Simulation summary

## Sr2TiNbSe6 [P-3m1], on the lattice of Ba2TiNbSe6
PBE results
DOS at EF: 0.145 states/eV per atom

## InSc₃N₄ [P2₁/m], uniaxial strain ε = +0.75% along [100]
SCAN results
direction-averaged hole mass mh (harmonic mean): 0.559 mₑ

## 2H-GaAgO₂, under biaxial strain of -1.2% in the (0001) plane
PBE results
remark: without LO-TO splitting
highest phonon wavenumber at q = 0 (without LO–TO splitting): 658 cm-1
lab value: unstrained GaAgO2 (3-layer polytype, R-3m): highest zone-centre phonon 674 cm⁻¹ (powder, Raman)

## Nb₂ZrCN₂ [P3m1]
PET-OMAD-S (machine-learned potential) results
incompressibility: 266 GPa